First-principles data

PbHg4S5 (space group Imm2) by MACE-MPA-0 (machine-learned potential) => formation energy -0.16 eV per atom
Ta3Te (space group Pm-3n) by LDA => bulk modulus 203 GPa
Ca1 Cl4 Cs1 Rb1 (space group I4mm, tetragonal), biaxial ε_∥ = +1.2%, (001) plane by PBEsol => volume 34.2 Å³ per atom
ordered AgIn0.5Al0.5Se0.5S1.5 (space group P1, triclinic) by LDA => volume 22.2 Å³ per atom
NiSiGe (space group F-43m), on the lattice of NiAlGe by WC => calculated band gap 0.00 eV
Mo8 Nb1 W1 (space group P-1, triclinic) by PET-OMat-S (machine-learned potential) => formation energy -0.04 eV per atom
In3 N2 P1 Sc6 (space group C2/m, monoclinic) by HSE12s => calculated band gap 0.00 eV
ordered In0.5Ga0.5AsO4 (space group C2, monoclinic) by LDA (remark: doubtful: it includes the strain energy of another functional's geometry) => formation energy -1.66 eV per atom
HfZr2O (space group Cmmm) by r2SCAN => density 8.950 g/cm³, mean distance to the nearest neighbour 2.277 Å, lattice constant a 4.899 Å, lattice constant b 8.971 Å, lattice constant c 3.183 Å, mean distance from the Zr site to its 2 nearest neighbours 2.219 Å
Sr2CN2BrI (space group Cm), on the lattice of Ba2CN2BrI by HSE06+BSE => binding energy of the lowest direct exciton 1.028 eV, refractive index at 589 nm with excitons 1.984
Ag4 Bi1 Sn1 (space group F-43m, cubic) by r2SCAN+SOC => formation energy 0.13 eV per atom
InSn (space group P4/mmm), at 2 GPa by MACE-MPA-0 (machine-learned potential) (remark: doubtful: it relaxed to a cell whose proportions differ from the given one's by over 8%) => lowest optical phonon at the zone centre (negative if imaginary) 39.23 cm⁻¹
Al1 Au1 (space group P-6m2, hexagonal) by N12 => volume 18.2 Å³ per atom
Al1 Nb1 O4 (space group Pnc2, orthorhombic), +1.6% strain applied along the [100] axis by vdW-DF-cx => volume 10.2 Å³ per atom
As1 Ga1 In1 N1 (space group Pmn2_1, orthorhombic), biaxial ε_∥ = -3%, (001) plane by r2SCAN => density of states within about 0.2 eV of the Fermi level 0.021 states/eV per atom, energy relative to the unstrained cell 14.79 meV/atom, mean in-plane stress, positive in tension -4.346 GPa
SiSn (space group Pmma) by GFN1-xTB (tight binding) => volume 26.9 Å³ per atom
In1 La2 O6 Sc1 (space group R-3, rhombohedral) by CAM-B3LYP => volume 13.7 Å³ per atom
Al7P2As5 (space group R3m) by r2SCAN => density 3.343 g/cm³, mean distance to the nearest neighbour 2.419 Å, lattice constant a 3.974 Å, lattice constant c 68.14 Å, mean distance from the Al site to its 4 nearest neighbours 2.434 Å
Cu1 V7 (space group Im-3m, cubic) by PBEsol => resistivity at 300 K 35.5 μΩ cm
In1 Ti5 (space group P4/mmm, tetragonal) by r2SCAN+SOC => formation energy -0.06 eV per atom
Ni3 Sn1 (space group P6_3/mmc, hexagonal), biaxial ε_∥ = -0.8%, (0001) plane by PET-OMAD-S (machine-learned potential) => lowest optical phonon at the zone centre (negative if imaginary) 103.8 cm⁻¹
Cu2 Mg1 S4 Si1 (space group Pc, monoclinic) by HSE06 => formation energy -0.86 eV per atom
TiRhNiAl (space group F-43m) by optB88-vdW => calculated band gap 0.00 eV
Co2 O7 P2 (space group C2/m, monoclinic) by PET-OMat-S (machine-learned potential) => volume 11.1 Å³ per atom [lab value: volume = 11.36 Å³/atom (298 K, diffraction)]